compound; space group; system; method; result; lab value
C15 NbCr2; Fd-3m; Ni-for-Nb substitution, 1 in every 8 substituted; r²SCAN; "unit-cell parameter a 6.865 Å; mean dopant-site bond length (CN = 16) 2.838 Å; per-atom volume change ΔV/V_0 -2.088 %"; -
Ir2PtNiAl4; P4mm; -; r²SCAN; "unit-cell parameter a 2.948 Å; c-axis length 12.20 Å"; -
Ti4C2SSe; P-6m2; As-for-S substitution, 1 in every 4 substituted; r²SCAN; "unit-cell parameter a 3.237 Å; c-axis length 11.49 Å; mean dopant-site bond length (CN = 6) 2.545 Å; per-atom volume change ΔV/V_0 0.819 %"; -
RbK2BiI6; R3; Ba substituting for K (site 1 of 2), 1 in 8; r²SCAN; "unit-cell parameter a 8.727 Å; c-axis length 23.06 Å; mean dopant-site bond length (CN = 6) 3.465 Å; per-atom volume change ΔV/V_0 0.996 %"; -
PdSe6Cl2; P21/c; -; r2SCAN+D3(BJ); "unit-cell parameter a 4.321 Å; unit-cell edge length b 8.497 Å; c-axis length 12.95 Å; cell angle beta (conventional cell) 99.56 °"; -
Pb8SSe3Te4; R-3m; Cl substituting for Se, 1 in 6; r²SCAN; "unit-cell parameter a 9.018 Å; c-axis length 21.67 Å; mean dopant-site bond length (CN = 6) 3.179 Å; per-atom volume change ΔV/V_0 0.348 %"; -
SiTe2; P21/c; -; HSE06+D3; "unit-cell parameter a 6.917 Å; unit-cell edge length b 9.145 Å; c-axis length 6.686 Å; crystallographic density D_x 4.521 g/cm^3; ⟨d_NN⟩ 2.507 Å; cell angle beta (conventional cell) 100.3 °"; SiTe2 (phase not stated): density 4.39 g/cm³
SnGe2Si3N8; Imm2; O-for-N substitution (next to 2 Ge and 2 Si), 1 in every 16 substituted; r²SCAN; "unit-cell parameter a 5.735 Å; unit-cell edge length b 5.809 Å; c-axis length 8.199 Å; mean dopant-site bond length (CN = 4) 2.094 Å; per-atom volume change ΔV/V_0 1.441 %"; -
Ti3Pt; Pm-3n; Fe-for-Ti substitution, 1 in every 24 substituted; GGA-PBEsol; "unit-cell parameter a 4.961 Å; mean dopant-site bond length (CN = 14) 2.846 Å; per-atom volume change ΔV/V_0 -1.265 %"; -
SrCaNI; P63mc; Te substituting for I, 1 in 8; r²SCAN; "unit-cell parameter a 3.901 Å; c-axis length 15.02 Å; mean dopant-site bond length (CN = 6) 3.321 Å; per-atom volume change ΔV/V_0 -0.316 %"; -
In2Se; C2/m; Pb substituting for In (next to 4 In and 2 Se), 1 in 16; GGA-PBEsol; "unit-cell parameter a 11.87 Å; unit-cell edge length b 4.376 Å; c-axis length 7.919 Å; mean dopant-site bond length (CN = 6) 3.169 Å; per-atom volume change ΔV/V_0 0.023 %"; -
Ti4C3As; P63/mmc; -; r²SCAN; "unit-cell parameter a 3.141 Å; c-axis length 21.91 Å"; -
Zn6STe5; Pm; -; r²SCAN; "unit-cell parameter a 7.339 Å; unit-cell edge length b 4.247 Å; c-axis length 10.37 Å"; -
Hf3Ta2S5Se5; P3m1; I-for-S substitution (site 1 of 5), 1 in every 15 substituted; r2SCAN+D3(BJ); "unit-cell parameter a 3.608 Å; c-axis length 30.54 Å; mean dopant-site bond length (CN = 3) 2.975 Å; per-atom volume change ΔV/V_0 2.102 %"; -
α-magnesium sesquicarbide; -; -; r²SCAN; "unit-cell parameter a 5.259 Å; unit-cell edge length b 6.391 Å; c-axis length 3.711 Å"; a = 5.279 Å (powder X-ray diffraction, on the paper's own axes)
C16 Al2Cu; -; Zr-for-Al substitution, with 3.12% zirconium; r²SCAN; "unit-cell parameter a 5.990 Å; c-axis length 4.872 Å; per-atom volume change ΔV/V_0 1.183 %"; -